Calculations on FeCoPt2 in I4/mmm with SevenNet-l3i5 (machine-learned potential) yield a bulk modulus B_0 of 225 GPa. Calculations on ordered IrI0.5Br2.5 in P1 with rVV10 yield a bulk modulus B_0 of 26 GPa. With PET-MAD-S 1.6 (machine-learned potential), we obtain for Ga3AlAu2Cu2Ta16 in I422 a bulk modulus B_0 of 194 GPa. Calculations on In3AlSc4Y2N10 in C2 with SevenNet-0 (machine-learned potential) yield a bulk modulus B_0 of 172 GPa. With SevenNet-l3i5 (machine-learned potential), we obtain for BaPtSn3 in Fmm2 a bulk modulus B_0 of 66 GPa. Calculations on ordered Mg0.5Zn0.5Se in Pm with PET-OMat-S+D3(BJ) (machine-learned potential) yield a bulk modulus B_0 of 55 GPa. Calculations on SnRh2Y3 in P4/mmm with DFT (PBEsol) yield a bulk modulus B_0 of 91 GPa. With MACE-MPA-0 (machine-learned potential), we obtain for Si4CGe3 in Cm a bulk modulus B_0 of 80 GPa. With Stillinger-Weber (force field), we obtain for Cd8Se3STe4 in Pm a bulk modulus B_0 of 48 GPa. Calculations on Ba3CaS4 in Cmmm with DFT (r2SCAN) yield a bulk modulus B_0 of 47 GPa. With SevenNet-l3i5 (machine-learned potential), we obtain for Ba4GeTeBr2 in P2/m a bulk modulus B_0 of 23 GPa. With hybrid DFT (HSE06), we obtain for rock-salt CaTe in Fm-3m (remark: doubtful: the differences between the cells may be largely numerical noise or rounding) a bulk modulus B_0 of 39 GPa. When it is measured, the bulk modulus is 41.8 GPa (high-pressure X-ray diffraction). Calculations on AuLaO3 in P21/m with SevenNet-l3i5 (machine-learned potential) yield a bulk modulus B_0 of 92 GPa. With DFT (r2SCAN), we obtain for Nb3Si2 in P4/mbm a bulk modulus B_0 of 203 GPa. With DFT (PBEsol), we obtain for Y2CaSe4 in Imma a bulk modulus B_0 of 46 GPa. With PET-OMAD-S (machine-learned potential), we obtain for ordered Ta0.375Nb0.625N in P-6m2 a bulk modulus B_0 of 302 GPa.